Q: What does PET-OMat-S (machine-learned potential) give for In2Si2O7 in C2/m (+2.4% uniaxial strain along [100])?
A: The E(ε) − E(0) is 3.913 meV atom⁻¹ and the axial stress under uniaxial loading (tensile positive) is 4.169 GPa.

Q: What does PBE0@PBE give for a 2D sheet of NbOBrI (-0.75% in-plane biaxial strain)?
A: The electron affinity (EA) is 3.97 eV.

Task: estimate the PBEsol result for YAlPAs in #160.
Answer: formation energy from the elements -0.65 eV/atom

Q: What does PBEsol give for CdZn3O4 in Cm?
A: The theoretical E_gap is 0.22 eV.
Experiment gives CdZn3O4 (alloy, P63mc) a band gap of 2.46 eV (film, near-band-edge luminescence).

Q: What does rev-vdW-DF2 give for SnPbSSe in P3m1?
A: The lowest optical-branch frequency at the BZ center (negative for an imaginary mode) is 34.88 cm-1.

Q: What does PBEsol give for MnFeNiO4 in #74 (external pressure of 5 GPa)?
A: The cell volume per atom is 9.6 Å³ per atom.

Q: What does r²SCAN give for InLiO in C2/m (at 2 GPa)?
A: The lattice parameter a is 6.266 Å, the cell length b is 7.130 Å, the lattice parameter c is 8.497 Å, the mass density is 4.824 g/cm^3, the average nearest-neighbour interatomic distance is 1.990 Å and the smallest first-neighbour distance of indium is 2.053 Å.

Task: estimate the PBE result for 2H-SiC in #186 (initially wurtzite).
Answer: bulk modulus B 214 GPa
In the lab, SiC (phase not stated) shows a bulk modulus of 226 GPa (ceramic, ultrasonic pulse-echo).

Task: estimate the PBE result for NaRuO2 in R-3m (-4.5% uniaxial strain along [0001]).
Answer: magnetic moment 0.25 μ_B/atom

Q: What does AM05 give for ZnSiN2 in #156 (remark: without LO-TO splitting)?
A: The highest phonon wavenumber at q = 0 (without LO–TO splitting) is 1004 cm-1.

Task: estimate the MS2 result for SnGe2SiO8 in #12 (+0.5% isotropic strain within the (001) plane).
Answer: electron band mass 0.25 mₑ

Task: estimate the PET-OMat-S (machine-learned potential) result for MgMo4Al in #12 ((001) biaxial strain, ε_∥ = +2.4%, ε_⊥ = 0).
Answer: E(ε) − E(0) 17.61 meV atom⁻¹ and average in-plane stress (σ_xx + σ_yy)/2 (tensile > 0) 6.862 GPa

Q: What does EAM (force field) give for TiCo2Al2 in #139 (+1% isotropic strain within the (001) plane)?
A: The E(ε) − E(0) is 0.490 meV atom⁻¹ and the average in-plane stress (σ_xx + σ_yy)/2 (tensile > 0) is 0.480 GPa.

Q: What does PBEsol give for zincblende Si0.5Ge0.5 (under uniaxial strain of -2% in the [111] direction) (remark: without LO-TO splitting)?
A: The highest phonon wavenumber at q = 0 (without LO–TO splitting) is 420 cm-1.
When Si0.5Ge0.5 (diamond-type random alloy, Fd-3m) is measured, the highest zone-centre phonon is 490 cm⁻¹ (film, 300 K, Raman scattering).

Q: What does PBEsol give for ordered PtGe0.25Si0.75 in #6?
A: The lattice parameter a is 5.629 Å, the cell length b is 3.629 Å, the lattice parameter c is 5.958 Å, the mass density is 12.78 g/cm^3, the average nearest-neighbour interatomic distance is 2.430 Å and the conventional unit cell angle β is 90.19 degrees.

Task: estimate the PBE result for Mg2Zn2Se3Te in #8.
Answer: average of the 4 shortest interatomic distances from the Zn site 2.544 Å

Q: What does PW91 give for Na2PO8Cl in #143 (remark: doubtful: it includes the strain energy of another functional's geometry)?
A: The formation energy from the elements is -0.96 eV/atom.

Q: What does PBE+U give for Ca8MnGe2O14 in Imm2?
A: The magnetic moment is 0.12 μ_B/atom.

Task: estimate the PBEsol result for InSe in Pnnm.
Answer: cell volume per atom 25.5 Å³ per atom

Q: What does r²SCAN give for TaW in #156?
A: The formation energy from the elements is 0.35 eV/atom.

Task: estimate the r²SCAN result for AlZn in #123.
Answer: cell volume per atom 15.8 Å³ per atom

Task: estimate the MACE-MPA-0 (machine-learned potential) result for zinc-blende MgSe in F-43m.
Answer: cell volume per atom 27.1 Å³ per atom

Task: estimate the HSEsol result for MgZn2S2Se in #156 (external pressure of 4 GPa).
Answer: theoretical E_gap 2.93 eV

Task: estimate the PBEsol result for MgZn2O3 in #12.
Answer: smallest first-neighbour distance of oxygen 2.107 Å and longest O bond length in the first coordination shell 2.143 Å

Q: What does PBE+D3(BJ) give for ordered W0.5Mo0.5Se2 in #187 ((0001) biaxial strain, ε_∥ = +2.25%, ε_⊥ = 0)?
A: The lowest optical-branch frequency at the BZ center (negative for an imaginary mode) is 25.46 cm-1.

Q: What does PBE+rVV10L+U give for AgCrS2 in #160?
A: The theoretical E_gap is 0.90 eV.

Q: What does PBE+D3(BJ) give for SnCdS2 in Cm (remark: doubtful)?
A: The orientationally averaged electronic relative permittivity ε_r,∞ is 14.70 and the mean long-wavelength refractive index is 3.834.

Task: estimate the PBEsol result for B1 AlN.
Answer: electron band mass 0.39 mₑ

Q: What does PBE give for rutile-type ZnF2 (+0.8% isotropic strain within the (001) plane)?
A: The strain along the (001) plane normal is -0.706 %.

Q: What does PBEsol give for Ag2SeP in #166 (external pressure of 2.5 GPa)?
A: The lattice parameter a is 3.764 Å, the lattice parameter c is 17.49 Å, the mass density is 7.559 g/cm^3, the average nearest-neighbour interatomic distance is 2.584 Å, the smallest first-neighbour distance of phosphorus is 2.549 Å and the longest P bond length in the first coordination shell is 2.549 Å.

Q: What does PBE give for Ti2NbVO8 in #47 (+1% isotropic strain within the (100) plane)?
A: The theoretical E_gap is 0.00 eV.

Task: estimate the PET-MAD-S 1.6 (machine-learned potential) result for HfReS2Te2 in Imm2 (-2% biaxial strain in the (001) plane).
Answer: E(ε) − E(0) 5.623 meV atom⁻¹ and average in-plane stress (σ_xx + σ_yy)/2 (tensile > 0) -1.929 GPa